Simulation summary

Experimentally, unstrained CTa (Fm-3m) has a volume of 11.04 Å³/atom (diffraction). rock-salt CTa (Fm-3m, No. 225) (under biaxial strain of -1.6% in the (110) plane) was studied in HSE06, where its V/N equals 11 Å^3/atom.